DFT results

Within r2SCAN meta-GGA, RbIn4I5 in I4/m (remark: without LO-TO splitting) is found to have a highest Γ-point phonon frequency of 105 cm⁻¹.
Within Stillinger-Weber (force field), Hg2Zn4S3Se3 in P3m1 (uniaxially strained by -1% along [0001]) (remark: without LO-TO splitting) is found to have a highest Γ-point phonon frequency of 451 cm⁻¹.
Within r2SCAN meta-GGA, TiMoSi2C4 in P3m1 (P = 12 GPa) (remark: without LO-TO splitting) is found to have a highest Γ-point phonon frequency of 832 cm⁻¹.
Within PET-OMat-S (machine-learned potential), MgSn8 in I4/mmm (at the lattice parameters of MgIn8) (remark: without LO-TO splitting) is found to have a highest Γ-point phonon frequency of 160 cm⁻¹.
Within r2SCAN meta-GGA, Al2PSb in R3m (remark: without LO-TO splitting) is found to have a highest Γ-point phonon frequency of 419 cm⁻¹.
Ga3AlN4 in R3m (uniaxial strain ∥ [11-20]: +1.6%, transverse dimensions constant) was studied in DFT (PBEsol) (remark: without LO-TO splitting), where its highest Γ-point phonon frequency equals 752 cm⁻¹.
Ga3AlN3P in P3m1 was studied in HSE06 hybrid DFT (remark: without LO-TO splitting), where its highest Γ-point phonon frequency equals 737 cm⁻¹.
Within HISS, Cd2AsBr in I-42d (remark: without LO-TO splitting) is found to have a highest Γ-point phonon frequency of 254 cm⁻¹.
Within EAM (force field), Ta2W2Mo in I4mm (remark: without LO-TO splitting) is found to have a highest Γ-point phonon frequency of 202 cm⁻¹.
Ga2AsSb in R-3m was studied in DFT (PBEsol) (remark: without LO-TO splitting), where its highest Γ-point phonon frequency equals 156 cm⁻¹.
CdGa2Se2 in R-3m was studied in r2SCAN meta-GGA (remark: without LO-TO splitting), where its highest Γ-point phonon frequency equals 308 cm⁻¹.
3C-SiC in F-43m (+1.5% biaxial strain in the (111) plane) was studied in r2SCAN meta-GGA (remark: without LO-TO splitting), where its highest Γ-point phonon frequency equals 791 cm⁻¹. As measured, unstrained SiC (3C (zinc blende), F-43m) has a highest zone-centre phonon of 797.5 cm⁻¹ (292 K, FTIR reflectance).
MgO in P6_3/m was studied in PET-OMAD-S (machine-learned potential) (remark: without LO-TO splitting), where its highest Γ-point phonon frequency equals 662 cm⁻¹. When MgO (rocksalt, Fm-3m) is measured, the highest zone-centre phonon is 396 cm⁻¹ (single crystal, 300 K, infrared spectroscopic ellipsometry).
HfTiPd2W2 in Imm2 (uniaxially strained by +1.5% along [010]) was studied in r2SCAN meta-GGA (remark: without LO-TO splitting), where its highest Γ-point phonon frequency equals 282 cm⁻¹.
Within PET-OMAD-S (machine-learned potential), BeHg3S4 in I-42m ((001) plane strained biaxially by -0.5%) (remark: without LO-TO splitting) is found to have a highest Γ-point phonon frequency of 507 cm⁻¹.
Na2N2C2SO in Pm was studied in MACE-MPA-0+D3(BJ) (machine-learned potential) (remark: without LO-TO splitting), where its highest Γ-point phonon frequency equals 2200 cm⁻¹.